HSEsol run on BaPdAgSnGe (space group #44) finished: calculated band gap = 0.00 eV
DFT (r2SCAN) run on CsRbN3I (space group #90) finished: calculated band gap = 4.71 eV
hybrid DFT (HSE06) run on Ti4N3O (space group #65), fixed Zr4N3O cell finished: calculated band gap = 0.00 eV
DFT (LDA) run on In2BP3 (space group I-4m2) (remark: doubtful: the gap is so narrow that the bands may be crossed or inverted) finished: calculated band gap = 0.12 eV
optPBE-vdW run on LaPd2 (space group Fd-3m) finished: calculated band gap = 0.00 eV
PBEsol+SOC run on Ir2CuNiAl4 (space group #21) finished: calculated band gap = 0.00 eV
hybrid DFT (HSE06) run on TiMo3 (space group #63), fixed TiV3 cell finished: calculated band gap = 0.00 eV
hybrid DFT (HSE06) run on AuSnSb (space group #156), 6 GPa finished: calculated band gap = 0.00 eV
PBEsol+DMFT run on VCuZn6 (space group #123) finished: calculated band gap = 0.00 eV
sX-LDA run on ZrSn2S6 (space group #148) finished: calculated band gap = 1.02 eV
SCAN run on NbC (space group #187) finished: calculated band gap = 0.00 eV [measured: NbC (Fm-3m): band gap = 0 eV (a metal, no gap)]
r2SCAN+rVV10 run on Sc6Ag4AlIn (space group #139), fixed Sc6Cu4AlIn cell finished: calculated band gap = 0.00 eV
rev-vdW-DF2 run on CaPd2PSi (space group I4mm), on the lattice of CaPd2PAs finished: calculated band gap = 0.00 eV
GW (G0W0 from HSE06) run on GeH3Cl (space group #36), 4.5 GPa finished: calculated band gap = 7.40 eV
DFT (LDA) run on HfTaN (space group #31) finished: calculated band gap = 0.00 eV
SG4 run on BaCdIn3 (space group #119), uniaxial [100] strain of +2%, laterally clamped finished: calculated band gap = 0.00 eV
hybrid DFT (HSE06) run on Pd3CoAg2 (space group P4/mmm) finished: calculated band gap = 0.00 eV
DFT (LDA) run on Sr2Au3Ge (space group R-3m), +1.5% biaxial strain in the (0001) plane, other dimensions held finished: calculated band gap = 0.00 eV
DFT (LDA) run on BN (space group #42), (010) in-plane biaxial strain of -1% finished: calculated band gap = 3.26 eV [measured: unstrained BN (phase not stated): band gap = 6.4 eV (300 K, indirect)]
DFT (r2SCAN) run on Ca8SnGeP2 (space group #139), 2 GPa finished: calculated band gap = 0.00 eV
DFT-PBEsol run on KNa2CuO2 (space group #139) finished: calculated band gap = 1.64 eV
TASK run on ZnHg3Te4 (space group P-43m) finished: calculated band gap = 0.30 eV
hybrid DFT (HSE06) run on TiCuB (space group #63), (001) in-plane biaxial strain of -1.5% finished: calculated band gap = 0.00 eV
hybrid DFT (HSE06) run on CaTl2SiSe4 (space group #121) finished: calculated band gap = 1.53 eV
HISS run on Ta4Nb4NiPd3 (space group #107) finished: calculated band gap = 0.00 eV
M06-SX run on AlBN2 (space group #160), 3 GPa finished: calculated band gap = 4.48 eV
hybrid DFT (HSE06) run on Al3AsSb2 (space group #44), 1.5 GPa finished: calculated band gap = 1.63 eV
HISS run on InGaPSb (space group #160) finished: calculated band gap = 0.00 eV
hybrid DFT (HSE06) run on NiCu2Sn4 (space group C2/m) finished: calculated band gap = 0.00 eV
DFT (LDA) run on KRbCl2F2 (space group #63) finished: calculated band gap = 2.88 eV
optB88-vdW run on Li2AgSn (space group #216) finished: calculated band gap = 0.00 eV
vdW-DF-cx run on In2Al2NP3 (space group #25), uniaxial [010] strain of +3%, laterally clamped (remark: doubtful: the gap is so narrow that the bands may be crossed or inverted) finished: calculated band gap = 0.10 eV